Compound; Space group; System; Functional; Remark; Calculated band gap [eV]; experimental value
Al₅NiAgRh; P3m1; external pressure of 6 GPa; PBEsol; -; 0.00; -
YGe₂TaO₈; I4̄m2; ε_[001] = +1.5%, uniaxial; PBEsol; -; 3.45; -
SrIn₂O₄ (strontium indate); Ama2; biaxially strained by +1.5% in the (001) plane, cell otherwise fixed; HSEsol; -; 2.72; unstrained SrIn2O4 (orthorhombic, Pnma): band gap = 3.67 eV (powder, diffuse reflectance)
ordered Mg₃PdAl₀.₅Ga₀.₅; Pmm2; ε_[010] = -0.5%, uniaxial; PBEsol; -; 0.00; -
GaCo₂CuTe₄; I4̄2m; -; TASK; "not the ground state; doubtful"; 0.00; -
NiCa₃N₂O; P4/mmm; -; LDA; not the ground state; 0.00; -
Hg₂SiTe₄; C2; -; M06-SX; -; 1.40; -
ordered Ga₀.₅In₀.₅CrO₄; P3̄m1; -; r2SCAN; -; 1.26; -
RuCo₄Cu₃; Cm; -; HSE06; -; 0.00; -
ordered Sr₂Zn₀.₅Cd₀.₅Si₂OS₆; P4̄; -; HSE06; -; 4.37; -
Bi₂FeF₈; C2/m; biaxially strained by +1.5% in the (001) plane, cell otherwise fixed; r2SCAN; -; 1.03; -
Pb3SeO6; R-3; on the lattice of Ba3SeO6; PBEsol; -; 0.83; -
ordered Cd₀.₇₅Mg₀.₂₅S₀.₇₅Te₀.₂₅; P3m1; external pressure of 4 GPa; r2SCAN; -; 0.71; -
NiSi₂P₃; Cm; chemically ordered, Imm2; AM05; -; 0.00; -
AgFeTaO₆; P312; lattice parameters set to TaRuAgO₆ values; HSE06; -; 0.00; -
Hg₅SnS₆; P2/m; -; LAK; -; 0.00; -
LiH₄PCO₃; P2₁/c; ε_[010] = -1.2%, uniaxial; r²SCAN+D3(BJ)-ATM; -; 6.49; -
CuYC; P4₂/mmc; -; HSE06; -; 0.00; -
Al₄IrCaSi₂; P4/mmm; shear strain of +3.6% between the [100] and [001] directions; HSE06; -; 0.00; -
ZrPt6Ag; P4/mmm; -; vdW-DF; -; 0.00; -
CsSrCaO6Br; R3; on the lattice of CsSrCaO6I; PBEsol; -; 1.16; -
tetragonal chromium monoboride; -; -; MVS; -; 0.00; CrB (orthorhombic, Bf type, Cmcm): band gap = 0 eV (metallic, no gap)
ordered Hf₀.₂₅Zr₀.₅Ti₀.₂₅O₂; C222; biaxially strained by +3% in the (010) plane; GW (G0W0 from r²SCAN); -; 4.53; -
NiPt₂Ti₂ZrGe₃; P1; P1 ordered phase, 50% dissimilar pairs; r²SCAN+rVV10; -; 0.88; -
ordered Sn₀.₁₂₅Ge₀.₁₂₅Si₀.₇₅; C2; chemically ordered, I4̄; GFN1-xTB (tight binding); doubtful: the gap is so narrow that the bands may be crossed or inverted; 0.04; -
C₂H₁₂Ga₂N₂; P2₁/c; external pressure of 4 GPa; r²SCAN+D3(BJ); -; 4.93; -
Ni₃Co₄Fe; Pmm2; -; BLYP; -; 0.00; -
PbMoTiC; P6₃mc; -; rev-vdW-DF2; -; 0.00; -
Ni₂Pt₃Co₂; I4mm; ε_[110] = +1.2%, uniaxial; HSE06; -; 0.00; -
CoPt₄Mo₃; Cmm2; -; HSE06; -; 0.00; -
C₄H₁₀O; P1; -; TM; -; 5.89; -
Ni₃Pt₂Mo₃Mn₂; P4/mmm; -; AM05; -; 0.00; -